* orthorhombic EuCu₂ (#74): r²SCAN shear modulus 26 GPa, Young's modulus 69 GPa
* LaHfN3 (Pmmn): HSE calculated band gap 1.4 eV
* orthorhombic BaCu₂As₄ (#70): r2SCAN+rVV10 energy of formation -0.5 eV per atom
* Ce2AlCrO6 (Fm-3m): r²SCAN volume 11 Å³ per atom
* orthorhombic silicon diphosphide (#62): r2SCAN+rVV10 volume 16 Å³ per atom [measured: SiP2 (Pa-3): volume = 15.36 Å³/atom (diffraction)]
* NaCoMn2O6 (Cm): r2SCAN+U calculated band gap 2.5 eV
* AuCu3-type LuPd₃: GGA-PBE bulk modulus 134 GPa
* monoclinic LaNi₂Sn₂ (#11): GGA-PBE shear modulus 26 GPa, Young's modulus 72 GPa
* orthorhombic Sr₂Au₂ZnAs (#51): r²SCAN volume 25 Å³ per atom
* monoclinic NaFe(SeO₄)₂ (#12): r²SCAN net moment 0.0 μB per atom
* triclinic CdNiF₅ (#2): HSE narrowing of the HSE06 gap on aligning the spins 0.79 eV, HSE06 gap with parallel spins 2.31 eV
* tetragonal ZnFe₂Te₄ (#121): r²SCAN density 5.46 g/cm³, energy above competing phases 100 meV/atom, cohesive energy 2.98 eV/atom